First-principles data

KCaClBr2 (Cmcm) was studied in r²SCAN+D3(BJ), where its one-third of the trace of the high-frequency dielectric tensor equals 2.839 and its isotropically averaged refractive index n(λ → ∞) equals 1.685. GaPO4 (C2221) was studied in AM05, where its one-third of the trace of the high-frequency dielectric tensor equals 2.536 and its isotropically averaged refractive index n(λ → ∞) equals 1.592. Experimentally, GaPO4 (P3121) has an electronic permittivity of 2.57 (optical). Experimentally, GaPO4 (cristobalite type) has a refractive index of 1.56 (at 589 nm). ordered Mg₀.₅Hg₀.₂₅Zn₀.₂₅S (P3m1) (pressure: 4 GPa) was studied in PBEsol (remark: doubtful), where its one-third of the trace of the high-frequency dielectric tensor equals 5.668 and its isotropically averaged refractive index n(λ → ∞) equals 2.381. Within r2SCAN, SnZrF6 (R-3) is found to have a one-third of the trace of the high-frequency dielectric tensor of 2.308, an isotropically averaged refractive index n(λ → ∞) of 1.519 and a signed birefringence (n_ε − n_ω) of 0.000. Within PBEsol, V₂ScLaO₈ (I-4m2) is found to have a one-third of the trace of the high-frequency dielectric tensor of 4.726, an isotropically averaged refractive index n(λ → ∞) of 2.174 and a signed birefringence (n_ε − n_ω) of 0.236. LuLiSiCO₆ (R3) was studied in PBEsol, where its one-third of the trace of the high-frequency dielectric tensor equals 3.211, its isotropically averaged refractive index n(λ → ∞) equals 1.792 and its signed birefringence (n_ε − n_ω) equals -0.151. ordered Ca₀.₈Sr₀.₂O (I4/m) was studied in SOGGA, where its one-third of the trace of the high-frequency dielectric tensor equals 3.896, its isotropically averaged refractive index n(λ → ∞) equals 1.974 and its signed birefringence (n_ε − n_ω) equals -0.001. TlAsF₄ (C2) was studied in PBEsol, where its one-third of the trace of the high-frequency dielectric tensor equals 2.732 and its isotropically averaged refractive index n(λ → ∞) equals 1.653. Within N12, In₂ScYN₄ (C2/m) is found to have a one-third of the trace of the high-frequency dielectric tensor of 9.305 and an isotropically averaged refractive index n(λ → ∞) of 3.050. TiNa₃F₇ (R3m) was studied in r2SCAN, where its one-third of the trace of the high-frequency dielectric tensor equals 2.106, its isotropically averaged refractive index n(λ → ∞) equals 1.451 and its signed birefringence (n_ε − n_ω) equals 0.008. Within PBEsol, chalcopyrite silver aluminium selenide (pressure: 0.5 GPa) (remark: doubtful) is found to have a one-third of the trace of the high-frequency dielectric tensor of 7.382 and an isotropically averaged refractive index n(λ → ∞) of 2.717. In the lab, AgAlSe2 (chalcopyrite, I-42d) at ambient pressure shows a refractive index of 2.47. Within PBEsol, AuAg₂Li₃At₆ (P31m) (remark: doubtful) is found to have a one-third of the trace of the high-frequency dielectric tensor of 6.047 and an isotropically averaged refractive index n(λ → ∞) of 2.459.